Simulation summary

Task: estimate the r²SCAN result for BaAlO(BO₃) [C2/c, #15].
Answer: volume 15 Å³/atom

Q: What does r2SCAN+D4 give for Ge(SO₄)₂ [P3̄, #147]?
A: The net moment is 0.0 μB/atom.

Q: What does r2SCAN+rVV10 give for the (001) surface plane of Ta-Nb-Bi compound Ta₇Nb₂Bi [C2/m, #12]?
A: The surface energy is 0.5 J/m2.

Q: What does r²SCAN give for ceria (CeO2) [Fm-3m]?
A: The shear modulus is 78 GPa and the Young's modulus is 206 GPa.
In experiments on it, the shear modulus is 82.7 GPa (cubic fluorite, ceramic, ultrasonic shear sound speed and XRD density) and the Young's modulus is 249 GPa (fluorite, polycrystal, 298 K).

Q: What does r²SCAN give for half-Heusler MgPtSb [F-43m]?
A: The energy of formation is -0.8 eV/atom.

Q: What does r2SCAN+U give for the chromium molybdenum oxide CrMoO₆ [Imm2, #44]?
A: The density is 3.27 g/cm³ and the energy above competing phases is 92 meV/atom.

Task: estimate the r²SCAN result for Ru2FeSn [Fm-3m].
Answer: largest atomic moment 3.35 μB, magnetisation 0.86 T and size of the spin polarisation at Fermi level 8 %
Experiment gives it an ordered moment of 3.16 μB (for Fe, at 15 K, by neutron diffraction, on a powder) and a saturation moment per atom of 0.825 μB (Heusler, 77 K, in a field of 7 kOe).

Q: What does r2SCAN+rVV10 give for Yb8Si11 [Imm2]?
A: The net moment is 0.0 μB/atom.

Task: estimate the r²SCAN result for the magnesium gallium aluminum oxide MgGaAlO₄ [P4₁22, #91].
Answer: density 4.55 g/cm³, energy above competing phases -16 meV/atom and cohesive energy 5.63 eV/atom

Q: What does r²SCAN give for interstitial He in TiPt2Al7 [I4/mmm]?
A: The binding energy of one added He atom is -1.36 eV, the volume that one added He atom takes up is 3.7 Å³ and the change of the cell's net moment with one He atom added is 0.00 μB.

Task: estimate the r2SCAN-D4 result for Rh₂(fumarate)₂(tetrazine).
Answer: binding of CF4 23.7 kJ/mol, binding of NF3 21.3 kJ/mol, largest sphere that fits 6.94 Å and largest sphere that passes 5.3 Å

Task: estimate the r2SCAN+rVV10 result for the (0001) surface plane of rubidium copper silicide RbCu₂Si [P6₃/mmc, #194] (another cut of the same face).
Answer: surface energy 0.7 J/m2

Task: estimate the r²SCAN result for the Ca-Ag-Al compound CaAgAl₂ [Cmcm, #63].
Answer: density 4.10 g/cm³, energy above competing phases 20 meV/atom and states at Fermi level 0.29 per eV per atom

Q: What does r²SCAN give for the europium cobalt phosphide EuCo₂P₂ [I4/mmm, #139] (remark: the magnetic order is undecided)?
A: The net moment is 1.6 μB/atom.

Q: What does r²SCAN give for the calcium nickel silicide CaNiSi₂ [Cmcm, #63]?
A: The energy of formation is -0.6 eV/atom.

Q: What does r²SCAN give for Y₃O₃SCl [R3̄m, #166]?
A: The volume is 18 Å³/atom.